DFT results

| Formula | Space group | Case | measured | Theory | Remark | Result |
|---|---|---|---|---|---|---|
| Se6 Sn2 Zr1 | C2/m, #12 | isolated sheet, layer count 1 | - | LDA | - | electron affinity 5.79 eV |
| ordered Cd0.5Hg0.5Se0.5Te0.5 | Pmm2, #25 | neutral Te_Hg, 32-site supercell | - | r²SCAN | - | total magnetic moment per cell 2 μ_B; largest single-site spin moment (m_max) 0.623 μ_B |
| ordered Cd0.5Zn0.5Se0.5Te0.5 | R3m, #160 | - | - | PET-OMAD-S (machine-learned potential) | - | V/N 28.0 A^3/atom |
| Sr2ZnN2 | I4/mmm | - | volume = 19.24 Å³/atom (diffraction) | optB88-vdW | - | V/N 19.3 A^3/atom |
| Bi3 Ga1 O6 | R3, #146 | - | - | rSCAN | doubtful: it includes the strain energy of another functional's geometry | E_f -1.40 eV per atom |
| cubic boron arsenide | - | (110) surface, slab thickness = 15.2 Å | - | PBEsol | - | E_vac − E_VBM 5.09 eV |
| silica | Pna21, #33 | (100) surface, slab thickness = 10.2 Å | SiO2 (amorphous, fused silica): mean surface energy = 0.3 J/m² (approximate, solid-vapour) | PBE+D3(BJ) | doubtful: it includes the strain energy of another functional's geometry | surface energy γ 2.08 J/m^2 |
| Sb2 Se1 Te2 | Pm, #6 | - | - | PBE | - | shortest nearest-neighbor distance 2.776 Å |